In3GaAs4 (space group I-42m, tetragonal), keeping the In3GaSb4 lattice
functional: HSE06 hybrid DFT
calculated band gap: 0.00 eV
experimental value: unstrained In3GaAs4 (alloy, F-43m): band gap = 0.57 eV (13 K, photoluminescence)

Al3NPAs (space group P3m1, trigonal), biaxially strained by -0.5% in the (11-20) plane
functional: HSE12
calculated band gap: 0.48 eV

HfSn4Se9Te (space group P3m1, trigonal), keeping the HfPt4Se9Te lattice
functional: HSE06 hybrid DFT
calculated band gap: 0.00 eV

ScInW2O8 (space group P-3m1, trigonal)
functional: DFT-LDA
calculated band gap: 3.28 eV

PbInFeF6 (space group P3m1, trigonal)
functional: PBE0
calculated band gap: 2.91 eV

Li3Hg2In3Te8 (space group P-4, tetragonal)
functional: HSE06 hybrid DFT
calculated band gap: 1.59 eV

CdZnSeTe (space group P3m1)
functional: HSE06 hybrid DFT
calculated band gap: 1.09 eV

Ag2Zn2In2Se3S3 (space group P1, triclinic)
functional: HSE06 hybrid DFT
calculated band gap: 1.26 eV

KCdP (space group P63/mmc, hexagonal)
functional: r2SCAN meta-GGA
calculated band gap: 0.73 eV

hexagonal delafossite YCuO2, biaxially strained by -0.5% in the (0001) plane
functional: HSE06 hybrid DFT
calculated band gap: 3.96 eV
experimental value: unstrained YCuO2 (phase not stated): optical gap = 3.5 eV

AlPSe4 (space group I-4), on the lattice of AlPS4
functional: MN12-SX
calculated band gap: 1.92 eV

ZrNi6Si4 (space group P-6m2)
functional: AM05
calculated band gap: 0.00 eV

Ni6BSn2 (space group Fm-3m, cubic)
functional: GAM
calculated band gap: 0.00 eV

Mg2LaYNi4Ga4 (space group C2/m, monoclinic)
functional: r2SCAN meta-GGA
calculated band gap: 0.00 eV

Nb5W (space group Cmmm, orthorhombic)
functional: HSE06 hybrid DFT
calculated band gap: 0.00 eV

Nb2MoO8 (space group P1), +2.4% biaxial strain in the (001) plane
functional: WC
calculated band gap: 2.21 eV

Ti3Mo5 (space group Amm2, orthorhombic)
functional: HSE06 hybrid DFT
calculated band gap: 0.00 eV

Ba2CaSbBr2Cl (space group P4/mmm, tetragonal), keeping the Sr2CaSbBr2Cl lattice
functional: rev-vdW-DF2
calculated band gap: 0.43 eV

BaNiRhGe2 (space group I-4m2, tetragonal)
functional: optB86b-vdW
calculated band gap: 0.00 eV

Sr2LaBiO6 (space group R-3)
functional: DFT (PBEsol)
calculated band gap: 2.29 eV

SrMgCu2Hg2 (space group P-3m1, trigonal)
functional: r²SCAN-L
calculated band gap: 0.00 eV

ScAgSSe (space group Cm, monoclinic), biaxially strained by -2% in the (010) plane
functional: DFT-LDA
calculated band gap: 0.67 eV

Ta4CuGa (space group I422, tetragonal)
functional: TPSS
calculated band gap: 0.00 eV

InAl2NAs2 (space group Imm2, orthorhombic), biaxially strained by -1.5% in the (100) plane
functional: HSE06 hybrid DFT
calculated band gap: 0.96 eV

Mg2SeTe (space group R-3m, rhombohedral), -0.5% [1-100] uniaxial strain
functional: HSE06 hybrid DFT
calculated band gap: 1.10 eV

Y2AlInO6 (space group Cm, monoclinic), biaxially strained by -3% in the (100) plane
functional: vdW-DF2
calculated band gap: 3.08 eV

Ba2Lu2O5 (space group P4/mmm, tetragonal)
functional: HSE06 hybrid DFT
calculated band gap: 3.43 eV

Ca2MgO3 (space group P-3m1)
functional: HSE06 hybrid DFT
calculated band gap: 5.74 eV

AgCu2Sn (space group I-4m2, tetragonal)
functional: DFT-LDA
calculated band gap: 0.00 eV

HfMoSn2S8 (space group C2/m, monoclinic), 2 GPa
functional: r2SCAN meta-GGA
calculated band gap: 0.00 eV

Ta4AlC2As (space group P-6m2, hexagonal)
functional: SOGGA
calculated band gap: 0.00 eV

TaAs (space group I41md, tetragonal), [001]–[110] shear strain: +1.5%
functional: HSE06 hybrid DFT
calculated band gap: 0.00 eV